- RhCo3 (space group Pm-3m): PET-OMat-S (machine-learned potential) average volume per atom 11.9 Å^3/atom
- Cs<sub>2</sub>KMoBr<sub>3</sub>Cl<sub>3</sub> (space group Fmm2): LDA average volume per atom 30.1 Å^3/atom
- CdHg<sub>3</sub>ZnTe<sub>5</sub> (space group R3m): r2SCAN average volume per atom 34.0 Å^3/atom
- LiRaFeF<sub>6</sub> (space group P312): HSE06 average volume per atom 15.6 Å^3/atom
- PdNiAu6 (space group I4/mmm): EAM (force field) average volume per atom 16.0 Å^3/atom
- Zr<sub>4</sub>Cu<sub>3</sub>AuAlGa<sub>3</sub> (space group R3m): r2SCAN average volume per atom 18.5 Å^3/atom
- Rb<sub>2</sub>NiBr<sub>4</sub>Cl<sub>2</sub> (space group I4/mmm): MACE-MPA-0 (machine-learned potential) average volume per atom 30.3 Å^3/atom
- CrNi<sub>5</sub>C<sub>2</sub>N<sub>2</sub> (space group Cm): PBEsol average volume per atom 8.5 Å^3/atom
- CaPb<sub>4</sub>Se<sub>5</sub> (space group I4/m): r2SCAN average volume per atom 29.0 Å^3/atom
- L10 FeNi: LDA average volume per atom 10.3 Å^3/atom [observed: volume = 11.49 Å³/atom (diffraction)]
- FeCo<sub>4</sub>Ni<sub>4</sub> (space group I4/mmm): PBEsol average volume per atom 10.5 Å^3/atom
- ZrSn<sub>4</sub>S<sub>10</sub> (space group C2/m): r²SCAN+D3(BJ)-ATM average volume per atom 23.3 Å^3/atom
- Hf<sub>3</sub>TiCr<sub>2</sub>Ir<sub>2</sub> (space group I4mm): MACE-MPA-0 (machine-learned potential) average volume per atom 16.4 Å^3/atom
- Cu<sub>2</sub>ZnPbS<sub>4</sub> (space group Pmn2<sub>1</sub>): WC average volume per atom 20.5 Å^3/atom
- NbRh<sub>2</sub>Al<sub>3</sub> (space group P4/mmm): PBEsol average volume per atom 14.2 Å^3/atom
- BaSrV4Mo2O16 (space group C2/m): SevenNet-0 (machine-learned potential) average volume per atom 16.5 Å^3/atom